When CdO (Fm-3m) is measured, the volume is 12.94 Å³/atom (diffraction). DFT (PBEsol) predicts that zinc-blende cadmium monoxide has a volume of 16.3 Å³/atom.

Measurements on BiF3 (Fm-3m) find a volume of 12.10 Å³/atom (295 K, diffraction). DFT (PBEsol) predicts that orthorhombic bismuth(III) fluoride has a volume of 13.3 Å³/atom.

Measurements on ZrSiO4 (I41/a) find a volume of 9.81 Å³/atom (diffraction). DFT (r2SCAN) gives reidite (zirconium(IV) silicate) a volume of 9.9 Å³/atom.

SevenNet-l3i5+D3(BJ) (machine-learned potential) predicts that GeSn2SiO8 in P2/m, monoclinic has a volume of 10.5 Å³/atom.

When RhSn (P213) is measured, the volume is 16.92 Å³/atom (diffraction). PET-OMat-S (machine-learned potential) gives RhSn in P213, cubic a volume of 17.6 Å³/atom.

As measured, SiO2 (P42/mnm) has a volume of 7.75 Å³/atom (diffraction). DFT (PBEsol) predicts that stishovite (silicon(IV) oxide) in P42/mnm, tetragonal has a volume of 8.0 Å³/atom.

When AuI (P42/ncm) is measured, the volume is 32.48 Å³/atom (diffraction). PBE+D3(BJ) gives AuI in P42/ncm a volume of 31.6 Å³/atom.

DFT (LDA) gives BaCa3Zr4O12 in P-42m, tetragonal a volume of 13.1 Å³/atom.

PET-OMAD-S (machine-learned potential) gives Ga2AlAsNP in C2221 a volume of 17.1 Å³/atom.

DFT (r2SCAN) predicts that MgGeP2 (magnesium germanium diphosphide) in I-42d, tetragonal has a volume of 22.0 Å³/atom.

rigid-ion Morse (force field) gives Sr2ZrSnO6 in I4/m a volume of 13.8 Å³/atom.

PET-OMat-S+D3(BJ) (machine-learned potential) gives BiSbTe3 in P21/m a volume of 32.9 Å³/atom.

Experimentally, S (Fddd) has a volume of 25.78 Å³/atom (diffraction). DFT (LDA) gives S (elemental sulfur) in P3221, trigonal a volume of 21.3 Å³/atom.

PBE+D3(BJ) gives BaSrCa4F12 in C2/m, monoclinic a volume of 15.2 Å³/atom.

Measurements on TiSe2 (P-3m1) find a volume of 21.60 Å³/atom (diffraction). rev-vdW-DF2 predicts that 1T-titanium(IV) selenide in P-3m1, trigonal has a volume of 21.4 Å³/atom.

DFT (PBE) gives Ti2CoNiSi2 in P21/m, monoclinic a volume of 13.1 Å³/atom.